Relaxed structures from a DFT study of InGaZnO4 (R3m) with I on 1.56% of the O sites (7.7×10²⁰ cm⁻³); crystal with Ga and Zn in separate layers, periodic array of neutral dopants, site beside 1 Ga and 3 Zn, at the undoped r2SCAN lattice

They can include metastable forms, forms that only their symmetry keeps from distorting, and reference structures, such as a clean host or a free molecule. Many lattices were held, and may come from another functional.

A doped cell (16 Ga, 1 I, 16 In, 63 O and 16 Zn atoms), relaxed in r2SCAN on the undoped crystal's lattice:
112
Lattice="-6.6213 3.8228 8.5883 6.6213 3.8228 8.5883 0 7.6456 -8.5883" pbc="T T T"
O -0.017 7.636 -6.014
O -0.008 3.861 -4.093
O 1.619 6.678 -4.093
O -3.282 9.531 -4.093
O -0.029 9.531 -4.093
O 3.327 9.566 -4.126
O -1.655 6.69 -3.915
In 0.021 7.658 -2.918
O 1.701 8.628 -1.982
O 0.027 5.719 -1.923
O -1.655 8.632 -1.923
Zn -3.303 5.739 0.038
Zn -0.008 5.739 0.038
Zn -1.655 8.592 0.038
Zn 1.676 8.613 -0.015
I 4.966 10.513 0.188
O -1.655 4.751 0.542
O -3.335 7.66 0.542
O 0.024 7.66 0.542
O 0.058 1.98 0.562
O 1.657 4.777 0.574
O 3.28 7.561 0.562
O -4.877 10.529 0.562
O -1.655 10.515 0.574
O 1.566 10.529 0.562
Ga 0.001 1.9 2.541
O -1.655 2.845 2.481
Ga -1.655 4.768 2.517
Ga 1.646 4.784 2.525
O -3.298 5.742 2.465
O -0.013 5.742 2.465
Ga -3.32 7.651 2.517
Ga 0.009 7.651 2.517
Ga 3.321 7.65 2.541
O -4.985 8.612 2.481
O -1.655 8.587 2.465
O 1.675 8.612 2.481
Ga -4.975 10.519 2.541
Ga -1.655 10.502 2.525
Ga 1.665 10.519 2.541
O 1.655 2.863 2.552
O 3.314 5.737 2.552
O 4.966 8.621 2.574
O -3.315 11.47 2.552
O 0.004 11.47 2.552
O 3.327 11.459 2.574
Ga 4.966 10.513 2.834
O -4.916 4.807 4.445
O 1.605 4.807 4.445
O -1.655 10.455 4.445
O -1.655 4.77 4.463
O 4.966 4.76 4.462
O -3.318 7.65 4.463
O 0.007 7.65 4.463
O 3.318 7.683 4.495
O 1.692 10.5 4.495
O -0.016 13.389 4.462
In 1.629 2.864 5.454
In -3.3 5.74 5.541
In -0.011 5.74 5.541
In 3.3 5.759 5.454
In -1.655 8.589 5.541
In -3.327 11.447 5.454
In 0.016 11.447 5.454
In -1.655 2.87 5.561
In -4.963 8.6 5.561
In 1.653 8.6 5.561
In 4.966 8.577 5.67
In 3.29 11.48 5.67
O 3.217 3.877 6.48
O -1.655 12.316 6.48
O -3.316 3.83 6.598
O 0.005 3.83 6.598
O 4.966 6.637 6.606
O -4.962 6.682 6.598
O -1.655 6.69 6.611
O 1.652 6.682 6.598
O -3.302 9.558 6.598
O -0.009 9.558 6.598
O 1.61 12.45 6.606
O 3.284 9.542 6.665
Zn -6.092 4.128 8.34
Zn 2.782 4.128 8.34
Zn -1.655 11.813 8.34
Zn -3.233 3.834 8.552
Zn -0.077 3.834 8.552
Zn -1.655 6.69 8.579
Zn 4.966 6.666 8.573
Zn -4.918 6.751 8.552
Zn 1.607 6.751 8.552
Zn -3.34 9.484 8.552
Zn 0.029 9.484 8.552
Zn 1.635 12.436 8.573
O -3.314 5.732 9.135
O 0.004 5.732 9.135
O -1.655 8.606 9.135
O 3.252 5.803 9.151
O 1.653 8.6 9.163
O 0.03 11.383 9.151
Ga -3.309 5.735 11.106
Ga -0.001 5.735 11.106
Ga 3.31 5.723 11.129
O -1.655 6.69 11.062
O 1.656 6.685 11.14
Ga -1.655 8.6 11.106
Ga 1.664 8.606 11.114
O -0.004 9.56 11.14
Ga -0.01 11.473 11.129
In 1.682 6.687 14.042
In 0.011 9.582 14.042
In -1.655 6.69 14.116
O 0.094 7.7 15.069
